Calculated properties

1. tetragonal FeTe (space group P4/nmm), sheet, 2 layers: rev-vdW-DF2 near-Fermi-level density of states (DOS, window half-width ≈ 0.2 eV) 0.644 states/eV per atom, spin polarisation in the vicinity of the Fermi level 7.47 %, largest atomic spin magnetic moment 1.968 μ_B
2. Sn2GeSiO8 (space group Cmm2), V_Sn^0 center (site 2 of 2), 24-atom cell, from the pure elements: PW91 (remark: doubtful: it includes the strain energy of another functional's geometry) E_form 10.20 eV
3. Ge2SiN4 (space group I-42d), neutral Ge vacancy, 28-atom cell: DFT (r2SCAN) net magnetic moment of the simulation cell (spin only) 4 μ_B
4. Li2AgCd (space group F-43m), (110) surface, 11.4 Å film: DFT-PBE workfunction 3.71 eV
5. Ga6PN5 (space group Cm): DFT-PBEsol electron effective mass m* 0.19 m_0
6. Sb2STe2 (space group R3m), 2D form, 1 layer: PBE+D3 (remark: doubtful) electron affinity χ 3.94 eV
7. 6H-SiC (space group P63mc), neutral C vacancy (site 2 of 3), 48-atom cell: PBE0 theoretical widest DOS gap near the Fermi level EF 1.072 eV, theoretical HOMO-LUMO gap 0.814 eV [experiment: undoped SiC (6H, P63mc): band gap = 3.0 eV (UV-Vis-NIR transmission)]
8. IrNiSi2, (010)-oriented slab, about 12 Å thick (on the ordered crystal's own axes), with Co for the outermost Ir: r2SCAN+rVV10 near-Fermi-level density of states (DOS, window half-width ≈ 0.2 eV) 0.375 states/eV per atom
9. CoNi2Cu2 (space group I4/mmm), (110) surface, 3.5 Å film: EAM (force field) surface energy σ 1.81 J m⁻²
10. WSnS2Te2 (space group Imm2), (110) surface, 5.4 Å film: DFT-PBEsol surface energy σ 0.29 J m⁻²
11. SnSi3 (space group P3m1), (11-20) surface, 8.0 Å film, hydrogen-capped: DFT (r2SCAN) surface formation energy with respect to the bulk and H2 molecules 0.101 J m⁻²
12. SiO2 (space group P1), B_Si center (site 1 of 4), 1 in 8: DFT-PBE theoretical widest DOS gap near the Fermi level EF 5.319 eV, theoretical HOMO-LUMO gap 0.330 eV [experiment: undoped SiO2 (phase not stated): band gap = 9.0 eV (300 K)]
13. GaAl4P5 (space group I-4), V_Al^0 center, 30-atom cell: DFT-PBE average displacement of first-nearest-neighbor atoms away from the defect site -0.018 angstrom, maximum host-atom displacement 0.030 angstrom
14. Ba3Al3SiGe2 (space group R32): DFT (r2SCAN) near-Fermi-level density of states (DOS, window half-width ≈ 0.4 eV) 0.484 states/eV per atom, ΔE_mix vs. P-6m2 BaAlGe and P-6m2 BaAlSi -0.392 meV/atom
15. BiSi2TaO8 (space group I-4m2): DFT-PBE hole eff. mass (directional harmonic avg.) 0.595 m_0, GH 76.55 GPa, isotropic Young's modulus in the Voigt–Reuss–Hill (VRH) scheme 202.0 GPa, elastic stiffness constant C11 338.7 GPa, elastic stiffness constant C12 51.38 GPa
16. BaTeO4 (space group I41/a): DFT-PBEsol (remark: doubtful) average distance between Te and its 4 nearest neighbours 1.841 angstrom
17. Hf2Nb3WN6 (space group P3m1): PET-MAD-S 1.6 (machine-learned potential) B0 261 GPa
18. SrCa3Pb2Ti2O12 (space group P-4): PBEsol+U (remark: doubtful) hole eff. mass (directional harmonic avg.) 3.784 m_0
19. Mg2Pt3O8 (space group R-3m): DFT-PBEsol Debye temperature from elastic constants 336.1 K
20. WPt (space group P4/mmm), (101) surface, 11.4 Å film: DFT-PBEsol near-Fermi-level density of states (DOS, window half-width ≈ 0.2 eV) 0.970 states/eV per atom
21. Pb3S2Se (space group I4/mmm), (110) surface, 9.0 Å film: DFT (LDA) theoretical energy band gap 0.76 eV
22. orthorhombic Sb2Se3 (space group Pnma), sheet, 2 layers: optB88-vdW electron affinity χ 4.48 eV [experiment: Sb2Se3 (Pnma): electron affinity = 4.15 eV]
23. InGaAlAs3 (space group P3m1), (11-20) surface, 8.3 Å film: r2SCAN+D3(BJ) electron affinity χ 3.87 eV
24. Cd2Zn2S3Se (space group P3m1), S_Se^0 center, 32-atom cell: DFT-PBEsol average displacement of first-nearest-neighbor atoms away from the defect site -0.080 angstrom, maximum host-atom displacement 0.136 angstrom